{"formula": "Al1 P1 S2 Se2", "sg": "P1, #1", "xc": "GGA-PBEsol", "static dielectric constant": 8.9}
{"formula": "InAl3Ga2N6", "sg": "Cm", "case": "-3% biaxial strain in the (001) plane", "xc": "r²SCAN", "static dielectric constant": 8.9}
{"formula": "As8 Mg1 Si4 Zn3", "sg": "P1, #1", "xc": "r²SCAN", "static dielectric constant": 12.0}
{"formula": "moganite (silica)", "case": "+0.5% biaxial strain in the (010) plane", "xc": "r²SCAN+D3(BJ)-ATM", "static dielectric constant": 4.5, "experiment": "unstrained SiO2 (amorphous, fused quartz): static permittivity = 3.9 (at 1 MHz)"}
{"formula": "Ba2 C3 Cd1 N6", "sg": "C2/m, #12", "xc": "GGA-PBEsol", "static dielectric constant": 11.1}
{"formula": "Cd4MgS4Se", "sg": "R3m", "case": "+1.6% biaxial strain in the (11-20) plane", "xc": "GGA-PBEsol", "remark": "doubtful", "static dielectric constant": 9.7}
{"formula": "YSc3O8", "sg": "Cm", "case": "+0.8% biaxial strain in the (010) plane", "xc": "r²SCAN", "static dielectric constant": 13.0}
{"formula": "NaAlSnSe4", "sg": "I-4", "xc": "r²SCAN", "static dielectric constant": 7.9}
{"formula": "ZnSc2SnN4", "sg": "I-4", "case": "on the lattice of ZnAl2SnN4", "xc": "r²SCAN", "static dielectric constant": 10.1}
{"formula": "zinc cadmium gallium oxide ZnCdGa4O8", "sg": "C2/m, #12", "xc": "GGA-PBEsol", "remark": "doubtful", "static dielectric constant": 13.3}
{"formula": "sodium potassium iodide Na4KI5", "sg": "Immm, #71", "xc": "GGA-PBEsol", "static dielectric constant": 7.8}
{"formula": "lanthanum lutetium niobium sulfide LaLuNb2S8", "sg": "I-4, #82", "xc": "r²SCAN", "remark": "doubtful", "static dielectric constant": 24.2}
{"formula": "Ge1 Mg2 N4 Sn1", "sg": "Pmn21, #31", "case": "-1% uniaxial strain along [100]", "xc": "r²SCAN", "static dielectric constant": 9.1}
{"formula": "Se1 Te2 Zn3", "sg": "Imm2, #44", "xc": "GGA-PBEsol", "remark": "doubtful", "static dielectric constant": 11.3}
{"formula": "indium aluminum gallium sulfide In2AlGaS6", "sg": "P1, #1", "xc": "r²SCAN", "static dielectric constant": 9.3}
{"formula": "Ag2CaSnS4", "sg": "I-42m", "xc": "GGA-PBEsol", "remark": "doubtful", "static dielectric constant": 9.7}
{"formula": "K2NiF4-type strontium orthotitanate", "xc": "GGA-PBEsol", "static dielectric constant": 58.7, "experiment": "static permittivity = 39.41 (tetragonal Ruddlesden-Popper n=1, ceramic, Hakki-Coleman dielectric resonator)"}
{"formula": "lithium stannate", "sg": "Cmmm, #65", "xc": "GGA-PBEsol", "static dielectric constant": 11.7}
{"formula": "Br1 Cd1 F2 Rb1", "sg": "P4mm, #99", "xc": "r²SCAN", "static dielectric constant": 5.1}
{"formula": "barium orthosilicate", "sg": "Fddd, #70", "xc": "GGA-PBEsol", "static dielectric constant": 10.9}
{"formula": "Ca2 Ge1 Se4", "sg": "Ama2, #40", "xc": "GGA-PBEsol", "static dielectric constant": 14.6}
{"formula": "CsCdYF6", "sg": "P312", "case": "on the lattice of RbCdYF6", "xc": "GGA-PBEsol", "static dielectric constant": 6.5}
{"formula": "Bi3 In4 O12 Sb1", "sg": "Pm, #6", "xc": "r²SCAN", "static dielectric constant": 38.0}
{"formula": "platinum cadmium fluoride PtCdF6", "sg": "R-3, #148", "xc": "DFT-LDA", "static dielectric constant": 5.5}